Crystal & Symmetry & System & lab value & Method & Remark & Result \\
\hline
HfOs$_{2}$P$_{2}$ & #164 & - & - & PET-OMAD, Reuss's bound at 300 K, on a structure that the potential relaxed and DFT didn't & - & Reuss bulk modulus at 300 K by a learned potential 207.3 GPa \\
WSiSe$_{4}$ & #29 & - & - & r2SCAN+rVV10 & - & magnetic moment 0.00 μB per atom \\
UBe$_{14}$C$_{8}$ & #164 & - & - & r2SCAN & - & formation energy -0.26 eV per atom \\
monoclinic TaScSe2S2 & C2/m & - & - & HSE06 with spin-orbit coupling & - & inversion energy by HSE06 (negative if inverted) -0.36 eV \\
CsCu$_{2}$Br$_{3}$ & #63 & - & - & DD-r2SCANH with spin-orbit coupling & - & excess of the least direct gap over the band gap by DD-r2SCANH 0.00 eV \\
CsTlSb$_{2}$O$_{4}$ & #2 & - & - & r2SCAN+rVV10 & - & formation energy -1.42 eV per atom \\
Mg$_{5}$Sb$_{2}$Te$_{2}$ & #166 & - & - & optB86b-vdW & - & volume 26.3 Å³ per atom \\
SbSiTe3 & R-3 & - & - & G0W0 from r2SCAN (with r2SCAN's spin-orbit coupling added) & - & calculated least direct gap by G0W0 with spin-orbit coupling 0.79 eV; calculated excess of the least direct gap over the band gap by G0W0 with spin-orbit coupling 0.00 eV \\
YAgCd & #189 & - & - & PBEsol & - & magnetic moment 0.00 μB per atom \\
BN & #166 & - & BN (cubic, F-43m): density = 3.49 g/cm³ (polycrystal, compact pressed at 2440 C, no residual graphitic BN, water immersion) & optB86b-vdW & - & density 2.30 g/cm³ \\
RuZn$_{3}$ & #194 & - & RuZn3 (I4/mmm): volume = 13.80 Å³/atom (293 K, diffraction) & r2SCAN & - & volume 13.4 Å³ per atom \\
LiVWO6 & R3 & - & - & r2SCAN+rVV10 & - & energy above competing phases 23 meV/atom \\
BaInBi & P3m1 & - & - & r2SCAN & - & magnetic moment 0.00 μB per atom \\
RbNaPb$_{2}$O$_{3}$ & #155 & - & - & r2SCAN & - & electron mass in the lightest direction 0.56 mₑ; electron mass in the heaviest direction 0.65 mₑ; density-of-states mass of the electrons 0.91 mₑ; electrons' distance to the next band at their edge 1.00 eV; electrons' least distance to the next band, among the states near their edge 0.58 eV; hole mass in the lightest direction 0.55 mₑ \\
Hf$_{2}$SnN$_{4}$ & #227 & - & - & HSE06 & - & calculated least direct gap 0.63 eV; density 9.55 g/cm³; energy above competing phases 77 meV/atom \\
Li$_{2}$ZnO$_{2}$ & #115 & - & - & HSE06 & - & volume 9.5 Å³ per atom \\
Mg(OH)$_{2}$ & #92 & - & - & r2SCAN & - & magnetic moment 0.00 μB per atom \\
CaZn$_{2}$N$_{2}$ & #164 & - & - & an independent-particle absorption spectrum (r2SCAN+rVV10, shifted to HSE06's gap) & - & birefringence at 589 nm 0.093; refractive index at 589 nm 2.76; calculated height of the onset of absorption above the band gap 0.03 eV \\
LiPd$_{2}$Sn & #225 & - & - & r2SCAN & - & magnetic moment 0.00 μB per atom \\
TaGe2 & P6222 & - & volume = 15.79 Å³/atom (diffraction) & r2SCAN & - & volume 16.0 Å³ per atom \\
BiPtNbO$_{5}$ & #6 & - & - & r2SCAN+rVV10 & - & Fröhlich coupling α of the holes 2.59; binding of the holes' large polaron 145.2 meV; mean energy of the longitudinal polar phonons 53 meV; static permittivity behind the polarons 23.7 \\
Li$_{2}$TeO$_{4}$ & #91 & - & density = 4.48 g/cm³ (tetragonal, distorted inverse spinel, measured density) & r2SCAN & - & density 4.51 g/cm³; energy above competing phases -51 meV/atom; cohesive energy 4.08 eV/atom \\
AgMoAsO$_{6}$ & #143 & - & - & r2SCAN & - & volume 12.4 Å³ per atom \\
LaCl & R-3m & - & - & r2SCAN+rVV10 & the magnetic order is undecided & largest atomic moment 0.27 μB; magnetisation 0.16 T; size of the spin polarisation at Fermi level 63 %; lead of parallel spins over the best other order 0.0 meV per magnetic atom \\
CaSnTe$_{2}$ & #166 & - & - & r2SCAN+rVV10 & - & volume 32.5 Å³ per atom \\
TiCuSn & #186 & - & - & r2SCAN+rVV10 & - & volume 16.6 Å³ per atom \\
Ga & #225 & - & Ga (Cmcm): volume = 18.63 Å³/atom (220 K, diffraction) & r2SCAN & - & volume 17.9 Å³ per atom \\
YBrF2 & R-3m & - & - & HSE06 & - & calculated least direct gap 6.19 eV \\
BaGaSi & #187 & at: A & - & PBEsol, harmonic & - & lowest optical phonon at Γ (negative if imaginary) by PBEsol 58 cm⁻¹; highest phonon at Γ without the LO shift by PBEsol 351 cm⁻¹; lowest phonon among the waves that double the cell (negative if imaginary) by PBEsol 23 cm⁻¹; most imaginary phonon (negative, or 0 if there is none) by PBEsol 0 cm⁻¹; top of the phonon spectrum by PBEsol 351 cm⁻¹; mean phonon frequency by PBEsol 151 cm⁻¹ \\
SeCl4 & Fd-3m & - & SeCl4 (C2/c): formation enthalpy = -188.3 kJ/mol (298 K) & r2SCAN+rVV10 & - & formation energy -0.33 eV per atom \\
SnBrF & P4/nmm & - & - & r2SCAN & - & calculated Kane energy of the transition across the least direct gap 0.00 eV \\
BiCd$_{2}$O$_{2}$(AsO$_{4}$) & #36 & - & - & r2SCAN & - & formation energy -1.41 eV per atom \\